Computed values

At the GGA-PBEsol level, the (0001) surface plane of 4H diamond (C) (8.3 Å thick hydrogen-passivated film) shows an ionization potential (IP) of 3.57 eV.
In experiments on undoped O5Ta2 (phase not stated), the band gap is 4.2 eV (300 K). At the HSE06@PBE level, neutral V_{O} (site 2 of 3) in orthorhombic O5Ta2 (space group Cmmm) ((001)-oriented, in-plane biaxial strain of -1%, supercell size 28 atoms) shows a calculated largest energy gap near the Fermi level of 2.374 eV and a calculated energy gap between occupied and unoccupied states of 1.679 eV.
At the SevenNet-l3i5 (machine-learned potential) level, the (10-10) surface of δ-AuSn (space group P63/mmc) (7.5 Å film) shows a γ_surf of 0.32 J/m2.
According to PW91, tetragonal La2NiS4 (space group I4/mmm) (remark: doubtful: it includes the strain energy of another functional's geometry) has an E_form of -1.55 eV/atom.
At the SCAN level, a neutral Ta-on-W antisite in TaWTe4 (space group P-6m2) (24-atom cell) (remark: doubtful) shows an electronic density of states near the Fermi level (within about 0.4 eV) of 0.568 states/eV per atom.
At the r²SCAN level, the (11-20) surface plane of rhombohedral Pb2STe (space group R-3m) (10.9-Å-thick slab) shows an electron affinity (EA) of 4.13 eV.
As measured, SSeW (P3m1) has an optical gap of 1.84 eV (film, 1 layer, photoluminescence band centre). At the HSE level, Cl_{S} in 2H-SSeW (space group P63mc) (1-in-8 replacement) (remark: doubtful) shows a calculated largest energy gap near the Fermi level of 0.685 eV and a net μ_spin per cell of 1 Bohr magnetons.
According to vdW-DF-C09, the (100) surface plane of tetragonal NRuW (space group P4/nmm) (4.2-Å-thick slab) has a vacuum work function of 4.48 eV.
According to LDA, As_{N} (next to 1 Ga and 3 In) in hexagonal Ga2InN3 (space group P63mc) (1-in-18 replacement) has a calculated energy gap between occupied and unoccupied states of 0.000 eV.
Experiment gives FeNi3 (Pm-3m) a volume of 11.14 Å³/atom (diffraction). At the EAM (force field) level, tetragonal FeNi3 (space group I4/mmm) shows a V/N of 10.5 Å³/atom.
According to GGA-PBEsol, triclinic Pd4S4Se3Te (space group P1) has a V/N of 20.2 Å³/atom.
At the GGA-PBEsol level, the (110) surface of WMo2 (space group I4/mmm) (6.6 Å film) shows an electronic density of states near the Fermi level (within about 0.2 eV) of 1.010 states/eV per atom.
At the HSE06@PBE level, the (010) surface plane of orthorhombic GeO4Zr (space group Cmmm) (13.4-Å-thick slab) shows an electron affinity (EA) of 5.61 eV.
At the LAK level, neutral V_{C} (site 3 of 4) in monoclinic C3HfTa2 (space group P2/m) (24 atoms per supercell) shows an electronic density of states near the Fermi level (within about 0.4 eV) of 0.280 states/eV per atom.
At the PBE0@PBE level, the (100) surface plane of PbFCl-type BaClF (8.7-Å-thick slab) shows a calculated band gap of 7.02 eV.
According to GGA-PBE, orthorhombic As3BiNi4 (space group Pmm2) has a V/N of 15.9 Å³/atom.